Compound, Space group, Theory, Bulk modulus [GPa], expt.
cubic LiReOs₂, #225, r²SCAN, 302, -
orthorhombic Ba₂CeO₄, #74, r²SCAN, 75, -
ThAu2Ge2, C2/m, r²SCAN, 105, -
rhombohedral Tc₃N₂, #166, r²SCAN, 370, -
tetragonal CsScF₄, #123, r²SCAN, 47, -
theta-aluminium oxide, -, r²SCAN, 205, "Al2O3 (R-3c): bulk modulus 252 GPa (300 K, isothermal, isotropic average from single-crystal moduli)"
tetragonal Ba₂HfMoO₆, #123, r2SCAN+U, 173, -
tetragonal In₂Se₃ (diindium triselenide), #141, r2SCAN+rVV10, 48, "In2Se3 (beta' (monoclinic, layered), C2/m): bulk modulus 41.7 GPa (powder, synchrotron XRD in diamond anvil cell)"
Au3SbS3, R3c, r²SCAN, 32, -
Ni4BeAl, P4/mmm, r²SCAN, 200, -
orthorhombic ScTiBN, #63, r²SCAN, 212, -
tetragonal CsHg₄P₃, #123, r2SCAN+rVV10, 35, -
cubic Ta₆AuSn, #200, GGA-PBE, 190, -
monoclinic Be₆Al₂O₉, #8, r2SCAN+U, 163, -
tetragonal LuCuAs₂, #129, r²SCAN, 99, -
La3Gd3AuBi2, P-62m, r²SCAN, 54, -
monoclinic TlIn₃S₅, #12, r2SCAN+rVV10, 44, -
orthorhombic TaOsGe, #62, r²SCAN, 255, -
cubic Cs₂LiCo(CN)₆, #225, r2SCAN+rVV10, 32, -
cubic Li₂PtIn, #216, r²SCAN, 81, -
Ta2VGe6, C222, r²SCAN, 152, -
monoclinic CsBiO₂, #14, r2SCAN+rVV10, 35, -
ilmenite-type CuVO₃, #148, r2SCAN+rVV10, 178, -
rhombohedral TiB (titanium monoboride), #166, r²SCAN, 177, -